## GeSi2O6 (C222), at 4 GPa
PET-OMat-S+D3(BJ) (machine-learned potential) results
mean atomic volume: 14.2 Å^3/atom

## hexagonal InGaSe3 (P63/mmc, No. 194)
PBE results
density: 5.407 g/cc
mean nearest-neighbour (NN) spacing: 2.629 Å
lattice constant a: 4.253 Å
c lattice constant: 16.53 Å
average distance from the Se site to the atoms in its nearest-neighbour shell: 2.711 Å

## trigonal Ga3AlN3As (P3m1, No. 156)
SevenNet-l3i5 (machine-learned potential) results
remark: doubtful: it relaxed to a cell whose proportions differ from the given one's by over 8%
mean atomic volume: 13.4 Å^3/atom

## alpha-Zr (P63/mmc), +3% biaxial strain in the (10-10) plane, other dimensions held
PET-OMat-S (machine-learned potential) results
remark: without LO-TO splitting
highest-frequency Γ mode without LO–TO splitting: 104 cm-1

## monoclinic LaBa2TaO6 (C2/m, No. 12), lattice fixed to that of LaPb2TaO6
PBEsol results
mean nearest-neighbour (NN) spacing: 2.161 Å
Ba-site bond length averaged over the 4 nearest neighbours: 2.702 Å

## MoO3, sheet, -2% biaxial strain in its plane
WC results
CBM depth below vacuum: 7.03 eV

## WCrO6 (P4/mmm)
PBEsol results
formation energy: -1.70 eV atom⁻¹

## rhombohedral MgCN2 (R-3m, No. 166)
PBEsol results
CBM effective mass: 0.95 mₑ

## Mg3Zn5Se2Te6 (R3m)
PET-OMat-S (machine-learned potential) results
remark: without LO-TO splitting
highest-frequency Γ mode without LO–TO splitting: 287 cm-1

## AlN, -1.6% equibiaxial strain in (10-10)
PBEsol results
mean atomic volume: 10.2 Å^3/atom
measured: unstrained AlN (P63mc): volume = 10.43 Å³/atom (diffraction)

## cubic TiTaRu2 (Fm-3m, No. 225)
PBE results
remark: doubtful
average DOS within approximately ±0.2 eV of the Fermi level: 0.869 states/eV per atom

## tetragonal K2MgF4 (I4/mmm, No. 139)
PBEsol results
G_H: 27.93 GPa
modulus of elasticity (Hill average): 70.84 GPa
c11: 101.3 GPa
c12: 25.64 GPa
c13: 28.04 GPa